First-principles data

C15 Ir2Sc [Fd-3m] by vdW-DF3-opt2 -> lattice constant a 7.360 Å [measured: a = 7.348 Å (C15)]
clathrate-I Au3Ba4Ge20 by RPBE -> lattice constant a 11.086 Å [measured: a = 10.797 Å (clathrate type I, 298 K)]
calcium diiodide [P-3m1] by PBEsol -> lattice constant a 4.434 Å, lattice constant c 7.092 Å [measured: a = 4.48, c = 6.96 Å (diffraction)]
alabandite (manganous sulfide) by LAK -> lattice constant a 5.246 Å [measured: a = 5.22 Å (α, cF8)]